First-principles data

r²SCAN gives Cd2Mg3ZnS6 (P1) a calculated band gap of 2.79 eV.
PBEsol predicts that Cd2Pb2SnS5 (#160) has an elastic Debye temperature of 236.4 K.
Experimentally, unstrained CuAlO2 (delafossite, R-3m) has a thermal conductivity of 3.5 W/(m K) (298 K). PET-OMat-S (machine-learned potential) gives 2H-CuAlO2 (#194) (-2% biaxial strain in the (11-20) plane) a mean lattice thermal conductivity at 300 K of 50.44 W/(m K), a lattice thermal conductivity across the c axis at 300 K of 48.33 W/(m K), a lattice thermal conductivity along the c axis at 300 K of 54.66 W/(m K) and a mean lattice thermal conductivity at 300 K with a single isotope of each element of 51.06 W/(m K).
SevenNet-0 (machine-learned potential) predicts that IrRhIn2 (#123) (remark: without LO-TO splitting) has a highest zone-center phonon frequency of 194 cm-1.
Experiment gives MgGeO3 (R-3) a bulk modulus of 180 GPa (single crystal, high-pressure single-crystal X-ray diffraction). PBEsol gives ilmenite-type MgGeO3 a bulk modulus of 178 GPa.
PBEsol gives ordered LiIn0.5Al0.5SSe (#5) a mean electron effective mass of 0.29 m_e.
PBEsol gives In4AlP4As (Imm2) a bulk modulus of 68 GPa.
HSE06+BSE gives HfSiO4 (I-4m2) a binding energy of the lowest direct exciton of 1.201 eV and a refractive index at 589 nm with excitons of 1.589.
MACE-MPA-0 (machine-learned potential) gives Au2Cu2SnIn (#107) a volume of 18.7 Å³/atom.
LDA gives ordered Zn0.2Hg0.8Se0.4Te0.6 (#119) a formation energy of -0.16 eV/atom.
PBEsol+D3(BJ) predicts that Zn2TeCl2 (#12) has a density of states within about 0.4 eV of the Fermi level of 0.127 states/eV per atom.
r2SCAN+rVV10 gives Ta2MoSe4Te2 (#156) (-3.6% uniaxial strain along [11-20], other dimensions held) (remark: without LO-TO splitting) a highest zone-center phonon frequency of 292 cm-1.
evGW0@r2SCAN gives AgCuAl2Te4 (#82) (+1% biaxial strain in the (100) plane) a calculated band gap of 2.03 eV.
LDA gives Rb2AuF (R-3m) a formation energy of -1.44 eV/atom.
HISS predicts that MoWO6 (Pma2) has a calculated band gap of 3.22 eV.
r²SCAN predicts that Ga2S2Te (#109) has a volume of 26.1 Å³/atom.
r²SCAN gives Ag3AlB8 (#191) a volume of 10.1 Å³/atom.
PBEsol predicts that Sr2GaBiO6 (#12) (remark: doubtful) has a hole mass (harmonic mean over directions) of 1.721 m_e.
r²SCAN predicts that LaIr2GeSi (#107) has a density of 11.41 g/cm³, a mean distance to the nearest neighbour of 2.575 Å, a lattice constant a of 4.160 Å, a lattice constant c of 10.50 Å and a mean distance from the Ir site to its 4 nearest neighbours of 2.443 Å.
HSE06 predicts that MgPt2Ga (#123) has an elastic constant C33 of 240.8 GPa, an elastic constant C44 of 73.03 GPa, a Poisson's ratio (Hill average) of 0.307, a longitudinal speed of sound in a polycrystal of 4.466 km/s, a transverse speed of sound in a polycrystal of 2.357 km/s and an elastic Debye temperature of 318.7 K.
HSE06 gives RuNiCuGa (F-43m) a bulk modulus of 200 GPa.
HSE06 gives Ga3PO7 (#160) a calculated smallest direct gap of 5.433 eV.
r2SCAN+D3(BJ)-ATM gives PoCl (#12) a formation energy of -0.56 eV/atom.
HSE06 gives Cu3Si2 (#166) a bulk modulus of 124 GPa.